## wurtzite CdSe in P63mc
PBEsol+D3 results
V/N: 27.6 Å³/atom
measured: volume = 28.05 Å³/atom (diffraction)

## CaLi2 in I41/amd
SevenNet-0 (machine-learned potential) results
V/N: 27.5 Å³/atom
measured: CaLi2 (Fd-3m): volume = 28.94 Å³/atom (diffraction)

## Hf1 O8 W2 Zr1 in C222
PET-MAD-S 1.6 (machine-learned potential) results
V/N: 12.8 Å³/atom

## B2 AuMg in Pm-3m
EAM (force field) results
V/N: 19.1 Å³/atom
measured: volume = 17.31 Å³/atom (diffraction)